DFT results

At the MACE-MPA-0+D3(BJ) (machine-learned potential) level, titanium orthosilicate in I4_1md, #109 shows a volume per atom of 9.1 Å³/atom.

At the SevenNet-l3i5 (machine-learned potential) level, beryllium dihydride in P3_121, #152 shows a volume per atom of 7.5 Å³/atom. As measured, BeH2 (Ibam) has a volume of 8.09 Å³/atom (diffraction).

At the CHGNet 0.3.0+D3(BJ) (machine-learned potential) level, Cd2Zn3O5 in R3m (+1.5% biaxial strain in the (10-10) plane) shows a volume per atom of 14.0 Å³/atom.

According to SevenNet-0 (machine-learned potential), nickel monogermanide in P2_13, #198 has a volume per atom of 13.0 Å³/atom. Experiment gives NiGe (Pnma) a volume of 13.40 Å³/atom (diffraction).